Simulation summary

When Zn$_4$B$_6$O$_{13}$ (space group I$\bar{4}$3m) is calculated with r²SCAN, at 300 K with vibrations, the vibrationally corrected r²SCAN volume at 300 K is 9.13 Å^3/atom. When it is measured, the volume is 9.07 Å³/atom (160 K, diffraction).
We ran r²SCAN+rVV10, at 300 K with vibrations on Sc$_3$Ag$_2$AsTe$_4$ (space group R$\bar{3}$m) and found that its vibrationally corrected r²SCAN volume at 300 K is 25.12 Å^3/atom.
We ran r²SCAN, at 300 K with vibrations on AlFeN$_2$ (space group Pna2$_1$) and found that its vibrationally corrected r²SCAN volume at 300 K is 10.96 Å^3/atom.
We ran r²SCAN, at 300 K with vibrations on CaB$_2$C$_{14}$ (space group Cmmm) and found that its vibrationally corrected r²SCAN volume at 300 K is 11.76 Å^3/atom.
We ran r²SCAN, at 300 K with vibrations on Ta$_3$YN$_6$ (space group P2$_1$/m) and found that its vibrationally corrected r²SCAN volume at 300 K is 11.47 Å^3/atom.
We ran r²SCAN, at 300 K with vibrations on Al$_3$ScSe$_6$ (space group P$\bar{3}$1c) and found that its vibrationally corrected r²SCAN volume at 300 K is 33.51 Å^3/atom.
We ran r²SCAN, at 300 K with vibrations on Ru$_3$YB$_2$ (space group P6/mmm) and found that its vibrationally corrected r²SCAN volume at 300 K is 13.20 Å^3/atom. Measurements on it find a volume of 13.13 Å³/atom (diffraction).
When La2NiIr3 (space group R-3m) is calculated with r²SCAN, at 300 K with vibrations, the vibrationally corrected r²SCAN volume at 300 K is 18.47 Å^3/atom.